Computed values

* TaWCo6 (space group P-6m2), +1.5% biaxial strain in the (11-20) plane: EAM (force field) E(ε) − E(0) 0.931 meV per atom, average in-plane stress (σxx + σyy)/2 (tensile > 0) 1.746 GPa
* AlIn3Sc2N6 (space group Fmmm), 50% unlike-species pairs, Fmmm ordering: DFT (PBE) V/N 11.8 Å³/atom
* PtPd3Si4 (space group Pm), +1.2% biaxial strain in the (010) plane: r2SCAN meta-GGA lattice parameter a 5.646 Å, unit cell dimension b 3.458 Å, lattice parameter c 6.149 Å, density 8.668 g/cc, mean NN distance 2.442 Å, smallest first-neighbour distance of silicon 2.426 Å
* VCrO3 (space group R3c): DFT (PBE) density 5.065 g/cc, mean NN distance 1.988 Å, lattice parameter a 5.038 Å, lattice parameter c 13.51 Å, average nearest-neighbor distance at the 6-coordinate V site 2.011 Å
* Fe5Pt (space group P-3m1): revPBE magnetic moment 2.21 μ_B/atom
* ordered Sn0.75Si0.25O2 (space group R-3), uniaxial strain ∥ [11-20]: +1%: DFT (PBE) V/N 10.5 Å³/atom
* ScAlN2 (space group Pna21): optB88-vdW average electron effective mass 1.45 m_e
* Hf2MgO5 (space group Cmcm): DFT (PBEsol) (remark: without LO-TO splitting) highest-frequency Γ mode without LO–TO splitting 741 cm⁻¹
* CrNaSe2 (space group C2/m): HSE03 (remark: not the ground state) theoretical energy gap 1.16 eV
* Ni7Pd2Fe2Mn (space group Pmm2), uniaxial strain ∥ [010]: -1.6%: DFT (PBE) magnetic moment 1.22 μ_B/atom
* β-tin nitride (space group P63/m), uniaxial strain ∥ [0001]: -3%: CHGNet 0.3.0+D3(BJ) (machine-learned potential) V/N 16.9 Å³/atom
* MgPb3 (space group P-6m2): DFT (PBE) density of states within about 0.2 eV of the Fermi energy 0.491 states/eV per atom, mean Fermi speed 10.69 10⁵ m/s, Hill-averaged shear modulus GH 7.98 GPa, E_Hill 22.36 GPa, C11 53.89 GPa, C12 32.07 GPa
* CuFCl (space group F-43m): DFT (PBE) density of states within about 0.2 eV of the Fermi energy 1.420 states/eV per atom, mean Fermi speed 0.799 10⁵ m/s, DOS spin polarization near EF -99.01 %, largest local spin magnetic moment μ_spin 0.566 Bohr magnetons
* YRbS2 (space group R-3m), +2% (11-20) biaxial strain: DFT (PBE) V/N 28.5 Å³/atom; vs experiment: unstrained YRbS2 (R-3m): volume = 26.95 Å³/atom (302 K, diffraction)
* NiPt2Co (space group Cmmm), +1% (010) biaxial strain: DFT (PBEsol) V/N 13.0 Å³/atom
* SnHfO4 (space group R-3m): r2SCAN meta-GGA theoretical energy gap 2.58 eV
* CuSe (space group Fm-3m): PET-OMAD-S (machine-learned potential) Hill-averaged shear modulus GH 23.36 GPa, E_Hill 65.42 GPa, C11 195.2 GPa, C12 66.49 GPa, C44 9.93 GPa, νH 0.400
* Ta6Ti (space group R-3), +2.25% (0001) biaxial strain: DFT (PBEsol) (remark: doubtful) E(ε) − E(0) 12.56 meV per atom
* Li5PS4Cl2 (space group Amm2), -0.75% uniaxial strain along [010]: r2SCAN meta-GGA longest Li–X distance (X = first-shell neighbor) 2.706 Å
* SnCs2BrClI4 (space group I4mm), biaxially strained by +3% in the (001) plane, cell otherwise fixed: MS2 theoretical energy gap 1.13 eV
* InAgCl4 (space group C2/m), +0.75% (100) biaxial strain: HSE06 hybrid DFT theoretical lowest direct bandgap 2.737 eV
* CdMn3Te4 (space group P-3m1), spins ferromagnetic: DFT (PBEsol) theoretical energy gap 0.00 eV
* GaInAsBi (space group P3m1): PBE+D3 frequency of the lowest Γ-point optical mode (negative values denote imaginary frequencies) 27.18 cm⁻¹
* Co4V3TiSi4 (space group Pm), uniaxial strain ∥ [100]: -1.6%: PET-OMat-S (machine-learned potential) E(ε) − E(0) 2.004 meV per atom, tension-positive uniaxial stress -3.228 GPa